Calculated properties

Ru3AlCo3 in R3m, -3.6% uniaxial strain along [0001] by SevenNet-0 (machine-learned potential) (remark: not the ground state) → volume 12.4 Å3/atom
SnSc2MgO6 in #187 by r²SCAN → volume 12.0 Å3/atom
C in #63 by GFN1-xTB (tight binding) → volume 6.0 Å3/atom; vs experimental value: C (Fd-3m): volume = 5.67 Å³/atom (303 K, diffraction)
SrCuSn2Ge in I4mm by r²SCAN → volume 23.7 Å3/atom